Computed values

## AlIn3AsSb3 in Pmm2
DFT-r2SCAN results
remark: without LO-TO splitting
highest optical phonon frequency at Γ: 313 1/cm

## Ca2Rh intermetallic in I4/mmm
SCAN results
density of states N(E) averaged over approximately E_F ± 0.2 eV: 0.506 states/eV per atom
⟨v_F⟩: 6.164 10⁵ m/s

## palladium silver iodide PdAg2I6 in P-31m
r2SCAN+rVV10 results
calculated electronic band gap: 0.00 eV

## CoCuSn8 in C222, on the lattice of CuPtSn8
SevenNet-l3i5 (machine-learned potential) results
lowest q = 0 optical phonon frequency ν_opt (minus sign if imaginary): 32.08 1/cm

## Ba5Sb2OTe in P4/mmm
N12 results
formation energy per atom: -1.42 eV/atom

## Ta2NbWC3 in R3m
DFT-PBEsol results
K_0: 310 GPa

## Mo2InGaO6 in Pm
DFT-PBEsol results
density of states N(E) averaged over approximately E_F ± 0.4 eV: 0.370 states/eV per atom
VRH shear modulus G: 31.18 GPa
VRH-averaged elastic modulus E: 83.39 GPa
max. Γ phonon freq. (computed cell): 688.8 1/cm
maximum local spin moment: 1.308 Bohr magnetons
ν (Hill average): 0.337

## La2Al2O2Se3S in Pmc21, on the lattice of La2Ga2O2Se3S
DFT-HSE06 results
calculated electronic band gap: 2.54 eV

## InB4P3As2 in R3m, at a pressure of 1.5 GPa
SevenNet-0 (machine-learned potential) results
remark: without LO-TO splitting
highest optical phonon frequency at Γ: 766 1/cm

## NbRhCu4 intermetallic in F-43m
DFT-PBEsol results
product of resistivity and electron mean free path, averaged over directions: 34.19 10⁻¹⁶ Ω m²
ν (Hill average): 0.313
polycrystalline longitudinal sound velocity: 5.763 km s⁻¹
shear sound speed (polycrystalline): 3.007 km s⁻¹
Debye temperature from elastic constants: 431.7 K

## LiZrPtGa in F-43m
evGW0@r2SCAN results
calculated electronic band gap: 1.76 eV

## Al2Se3 in Cc
PBE0 results
average volume per atom: 25.4 Å^3/atom
experiment: volume = 24.63 Å³/atom (diffraction)